First-principles data

## Ge5Si2C3 (R3m), (11-20) face, 3.5 Å film
PBE results
mean density of states in a window of roughly ±0.2 eV centred on EF: 0.378 states/eV per atom

## V3B4 (vanadium boride) (Immm)
PET-MAD-S 1.6 (machine-learned potential) results
ΔEf: -0.9 eV/atom
measured: formation enthalpy = -486.6 kJ/mol, or -0.72047 eV/atom (298 K)

## ZnSiCS, (11-20)-oriented film, about 8 Å thick (on the ordered crystal's own axes), with Se for the outermost S
HSE06@PBE results
ionisation energy: 5.3 eV

## Mg2SnGeO6 (R3), substitutional Sb on the Ge site, 1 in 4
PBE results
unit-cell edge length a: 5.239 angstrom
lattice parameter c: 14.12 angstrom
average nearest-neighbor distance at the 6-coordinate dopant site: 2.108 angstrom
volume change per atom: 3.006 %

## Sb, (11-20) film, about 11 Å thick, with Bi for the outermost Sb
HSEsol results
remark: doubtful: the step to a band edge, which was taken from another method's bands, may not hold here
WF: 4.3 eV

## NbSTe (P-6m2), N substituting for S, 1 in 8
PBE+D3(BJ) results
unit-cell edge length a: 3.369 angstrom
lattice parameter c: 12.96 angstrom
average nearest-neighbor distance at the 3-coordinate dopant site: 2.040 angstrom
volume change per atom: -1.163 %

## MgZnO2 (magnesium zinc oxide) (R3m), (11-20) face, 8.2 Å film
PBEsol+D3 results
conduction band minimum below the vacuum level: 3.6 eV

## GaAlN2 (gallium aluminum nitride) (Pmn2_1), (100) face, 9.5 Å film
PBE results
γ_surf: 1.9 J/m²

## alpha-GeSe, two-dimensional crystal, 2 layers
LDA results
ionisation energy: 4.8 eV
measured: GeSe (orthorhombic (GeS-type, Pnma)): ionisation energy = 5.47 eV (photoemission)

## ZnCr2Se4 (zinc chromium selenide) (Fd-3m)
PBE results
max. atomic spin moment ms: 2.966 μ_B
measured: ordered moment = 3 μB (for Cr, 4.2 K)

## Ga2AlAs3 (gallium aluminum arsenide) (P3m1), (11-20) face, 4.0 Å film
CHGNet 0.3.0 (machine-learned potential) results
γ_surf: 0.3 J/m²

## Mg4ZnS3Se2 (Cm)
PBE results
electron effective mass: 0.21 m0

## Ge3N4 (P31c), neutral H interstitial, 28-atom cell, N-rich
optB88-vdW results
remark: doubtful: it includes the strain energy of another functional's geometry
E_f: 1.6 eV

## manganosite (MnO), (001) face, 10.8 Å film
optB88-vdW results
remark: not the ground state
mean density of states in a window of roughly ±0.2 eV centred on EF: 0.368 states/eV per atom
electron spin polarization in an energy window around EF: 34.07 %
max. atomic spin moment ms: 4.561 μ_B

## InGa3P2Sb2 (Fmm2)
r²SCAN+D3(BJ) results
remark: doubtful: it includes the strain energy of another functional's geometry
energy of mixing ΔE_mix (reference states: Ga2PSb and In2PSb, both in space group P-4m2): 10.75 meV/atom

## FeNi2Br6 (iron nickel bromide) (C2/m)
rev-vdW-DF2 results
average interlayer spacing: 6.109 angstrom